Computed values

At the PBE level, HfPd2 (I4/mmm) (+0.8% biaxial strain in the (001) plane) shows a unit-cell edge length a of 3.455 Å, a c-axis length of 8.705 Å, a ρ of 12.50 g/cm3, a mean nearest-neighbour distance of 2.813 Å, a minimum first-shell coordination distance d_min of Pd of 2.810 Å and a longest Pd bond length in the first coordination shell of 2.948 Å. Experiment gives unstrained HfPd2 (MoSi2 type, I4/mmm) a = 3.399, c = 8.658 Å. At the r2SCAN+D3(BJ)-ATM level, BN (F-43m) (remark: without LO-TO splitting) shows a highest optical phonon frequency at Γ of 1049 1/cm. Experimentally, it has a highest zone-centre phonon of 1055 cm⁻¹ (zinc blende, UV Raman).